DFT (LDA) gives the (11$\bar{2}$0) Sr$_{2}$OS surface in R$\bar{3}$m, No. 166 (slab thickness = 5.9 Å) a calculated electronic band gap of 1.52 eV. DFT (PBEsol) gives the (11-20) surface of Ga2PAs in P3m1 (7.8 Å film) an electron affinity (EA) of 3.88 eV. HSE06@PBE gives Hg substituting for Cd (Hg$_\text{Cd}$) (site 2 of 3) in ordered Mg$_{0.4}$Cd$_{0.6}$Te in Cm, No. 8 (1 out of 9) a calculated widest gap in the density of states around E$_{F}$ of 1.747 eV and a calculated energy gap between occupied and unoccupied states of 1.747 eV. As measured, Mg0.4Cd0.6Te (alloy, F-43m) has a band gap of 2.35 eV (film, 5 K). DFT (PBE) gives Ba$_{2}$CuHgS$_{4}$ in P4/mmm, No. 123 (remark: doubtful) an electronic density of states near the Fermi level (within about 0.4 eV) of 0.117 states/eV per atom.